How well do first-principles methods describe Na3AuIn2 (Fd-3m)?

Lattice constant a: calculated: r2SCAN 13.5 Å | expt.: 13.534 Å (293 K, diffraction)
Volume: calculated: r2SCAN 25.7 Å³/atom | expt.: 25.82 Å³/atom (293 K, diffraction)